Computed values

Calculations on cubic Ge6Os7Sc4 (Im-3m) with r²SCAN yield a net magnetization of 0.07 Bohr magnetons per atom.

With r2SCAN+rVV10, we obtain for triclinic Ge9Sn (P-1) a net magnetization of 0.00 Bohr magnetons per atom.

With r²SCAN, we obtain for monoclinic As20Hg3Si10Zn7 (C2) a net magnetization of 0.00 Bohr magnetons per atom.

Calculations on GdBi17As6Te17S (P1) with r2SCAN+rVV10 (remark: the magnetic order is undecided) yield a net magnetization of 0.17 Bohr magnetons per atom.

With HSE06+D3, we obtain for rhombohedral indium selenobromide (R3m) a net magnetization of 0.00 Bohr magnetons per atom.

Calculations on Hf6IrGa2 (Cmcm) with r²SCAN yield a net magnetization of 0.00 Bohr magnetons per atom.

Calculations on Heusler Co2MnSi (Fm-3m) with r²SCAN yield a net magnetization of 1.25 Bohr magnetons per atom. Measurements on it find a saturation moment per atom of 1.242 μB (L2_1 Heusler, 5 K, SQUID magnetometry).

With GGA-PBEsol, we obtain for Zr2ON2 (Pnma) a net magnetization of 0.00 Bohr magnetons per atom.

Calculations on monoclinic GaGePt2 (P21) with r²SCAN yield a net magnetization of 0.00 Bohr magnetons per atom.

Calculations on tetragonal Nb3Sb2Ta3 (P4mm) with r²SCAN yield a net magnetization of 0.00 Bohr magnetons per atom.

With r²SCAN, we obtain for orthorhombic GeMnPa (Pnma) (remark: the magnetic order is undecided) a net magnetization of 0.67 Bohr magnetons per atom.

With r²SCAN, we obtain for hexagonal Ca2Ga3Ir (P63/mmc) a net magnetization of 0.00 Bohr magnetons per atom.

With r2SCAN+rVV10, we obtain for Ca3YF9 (Pm-3m) a net magnetization of 0.00 Bohr magnetons per atom.

Calculations on trigonal TaW8 (P-3m1) with r²SCAN yield a net magnetization of 0.00 Bohr magnetons per atom.

With HSE, we obtain for tetragonal AlCuSe4Zn2 (I-42m) a net magnetization of 0.00 Bohr magnetons per atom.

With r²SCAN, we obtain for monoclinic Hf2Li12Mg3N18Zr7 (C2/m) a net magnetization of 0.00 Bohr magnetons per atom.